First-principles data

crystal & symmetry & system & experimental value & theory & remark & result \\
\hline
Sn3GeO8 & Immm & In substituting for Sn (site 1 of 2), 1 in 6 & - & HSE06 & doubtful: the moment doesn't fit the electron count, so bands are partly filled on this k-mesh & calculated largest eigenvalue gap in the neighborhood of the Fermi level 2.230 eV; calculated energy gap between occupied and unoccupied states 0.000 eV; net μ_spin per cell 0.748 Bohr magnetons; largest local magnetic moment (spin contribution) 0.127 Bohr magnetons \\
WSSe & Pm, #6 & neutral V_Se (site 4 of 4), supercell of 24 atoms & WSSe (P3m1): optical gap = 1.89 eV (film, 1 layer, 4 K, reflectance contrast and photoluminescence) & B3LYP & - & calculated largest eigenvalue gap in the neighborhood of the Fermi level 1.518 eV; calculated energy gap between occupied and unoccupied states 1.518 eV \\
Sc₃InAl₂N₆ & P3m1, #156 & - & - & PBEsol & - & calculated largest eigenvalue gap in the neighborhood of the Fermi level 0.515 eV; calculated energy gap between occupied and unoccupied states 0.515 eV \\
In₂O₃ & R3m, #160 & neutral V_O (site 2 of 3), supercell of 35 atoms & undoped In2O3 (bixbyite, Ia-3): band gap = 2.9 eV & r²SCANh+D4 & - & calculated largest eigenvalue gap in the neighborhood of the Fermi level 1.610 eV; calculated energy gap between occupied and unoccupied states 1.610 eV \\
SnGeO₄ & Pmn2₁, #31 & Al_Ge, sublattice concentration 1/4 & - & HSE06+D3(BJ) & - & calculated largest eigenvalue gap in the neighborhood of the Fermi level 2.293 eV; calculated energy gap between occupied and unoccupied states 0.000 eV \\
InGa₃O₆ & Cm, #8 & N_O (site 1 of 6), 16.7% N-doped & (In0.25Ga0.75)2O3 (alloy): band gap = 4.55 eV (film) & HSE06@PBE & - & calculated largest eigenvalue gap in the neighborhood of the Fermi level 2.355 eV; calculated energy gap between occupied and unoccupied states 2.355 eV; net μ_spin per cell 1 Bohr magnetons; largest local magnetic moment (spin contribution) 0.295 Bohr magnetons \\
WMo₃SSe₇ & P3m1, #156 & neutral W_Se (site 5 of 7), supercell of 36 atoms & - & rev-vdW-DF2 & doubtful: the moment doesn't fit the electron count, so bands are partly filled on this k-mesh & calculated largest eigenvalue gap in the neighborhood of the Fermi level 0.205 eV; calculated energy gap between occupied and unoccupied states 0.000 eV \\
MgZn2Te3 & P3m1 & - & - & PBE0@PBE & - & calculated largest eigenvalue gap in the neighborhood of the Fermi level 2.964 eV; calculated energy gap between occupied and unoccupied states 2.964 eV \\
rutile MnF₂ & P4₂/mnm, #136 & - & band gap = 9.0 eV (rutile) & revPBE & - & calculated largest eigenvalue gap in the neighborhood of the Fermi level 2.340 eV; calculated energy gap between occupied and unoccupied states 2.340 eV \\
CsKMnH6 & F-43m & neutral Cs vacancy, 36-atom cell & - & PBE & - & calculated largest eigenvalue gap in the neighborhood of the Fermi level 2.437 eV; calculated energy gap between occupied and unoccupied states 0.000 eV \\
Na₂PtC₂ & P3̄m1, #164 & neutral V_C, supercell of 30 atoms & - & r2SCAN & - & calculated largest eigenvalue gap in the neighborhood of the Fermi level 0.372 eV; calculated energy gap between occupied and unoccupied states 0.372 eV \\
Ca₃Ag₃AsP₂ & P3, #143 & neutral V_P (next to 3 Ag and 6 Ca), supercell of 27 atoms & - & HSE06 & doubtful: the step to a band edge, which was taken from another method's bands, may not hold here & calculated largest eigenvalue gap in the neighborhood of the Fermi level 0.298 eV; calculated energy gap between occupied and unoccupied states 0.298 eV \\
zinc-blende GaP & F-43m & Si substituting for P, 1 in 16 & undoped GaP (zinc blende, F-43m): band gap = 2.26 eV (indirect) & r²SCAN+D3(BJ) & - & calculated largest eigenvalue gap in the neighborhood of the Fermi level 1.767 eV; calculated energy gap between occupied and unoccupied states 0.000 eV \\
Cs₂ReCl₆ & Fm3̄m, #225 & neutral V_Re, supercell of 36 atoms & - & HSE06 & doubtful & calculated largest eigenvalue gap in the neighborhood of the Fermi level 0.735 eV \\
HfZrSSe₃ & P3m1, #156 & Te_Se (site 1 of 3), sublattice concentration 1/12 & - & HSE06 & - & calculated largest eigenvalue gap in the neighborhood of the Fermi level 0.562 eV; calculated energy gap between occupied and unoccupied states 0.562 eV \\
InTiF₄ & P4̄3m, #215 & neutral Ti_In, supercell of 24 atoms & - & LDA & - & calculated largest eigenvalue gap in the neighborhood of the Fermi level 3.639 eV; calculated energy gap between occupied and unoccupied states 0.000 eV \\
InAlO3 & R3c & - & - & PBE & - & calculated largest eigenvalue gap in the neighborhood of the Fermi level 2.308 eV; calculated energy gap between occupied and unoccupied states 2.308 eV \\
WMoS4 & P-6m2 & under -3% of biaxial strain in the (0001) plane & unstrained WMoS4 (alloy, P63/mmc): band gap = 1.4 eV (photoluminescence at ambient conditions) & r²SCAN0 & - & calculated largest eigenvalue gap in the neighborhood of the Fermi level 2.322 eV; calculated energy gap between occupied and unoccupied states 2.322 eV \\
GaAl₂P₃ & P3m1, #156 & - & - & r2SCAN & - & calculated largest eigenvalue gap in the neighborhood of the Fermi level 1.869 eV; calculated energy gap between occupied and unoccupied states 1.869 eV \\
beta-Si₃N₄ & P6₃/m, #176 & O_N (site 1 of 2), sublattice concentration 1/16 & undoped Si3N4 (amorphous): band gap = 5.0 eV (approximate value) & PBE & - & calculated largest eigenvalue gap in the neighborhood of the Fermi level 3.515 eV; calculated energy gap between occupied and unoccupied states 0.000 eV \\
Li₂TaNbO₆ & R3, #146 & neutral Fᵢ, supercell of 40 atoms & - & PBEsol & - & calculated largest eigenvalue gap in the neighborhood of the Fermi level 3.209 eV; calculated energy gap between occupied and unoccupied states 0.000 eV \\
YSc2InN4 & I4/mmm & neutral Y vacancy, 32-atom cell & - & WC & doubtful: the moment doesn't fit the electron count, so bands are partly filled on this k-mesh & calculated largest eigenvalue gap in the neighborhood of the Fermi level 0.462 eV; calculated energy gap between occupied and unoccupied states 0.000 eV \\
BaHgO₂ & R3̄m, #166 & neutral V_O, supercell of 28 atoms & - & RPBE & - & calculated largest eigenvalue gap in the neighborhood of the Fermi level 1.996 eV; calculated energy gap between occupied and unoccupied states 1.996 eV \\
Pb₂SnSe₃ & P3̄m1, #164 & Te_Se (next to 6 Pb), sublattice concentration 1/12 & Pb2SnSe3 (alloy, Fm-3m): band gap = 0.1 eV (film, doped, 2 K, infrared Landau-level magneto-spectroscopy) & HSE06 & - & calculated largest eigenvalue gap in the neighborhood of the Fermi level 0.362 eV; calculated energy gap between occupied and unoccupied states 0.362 eV \\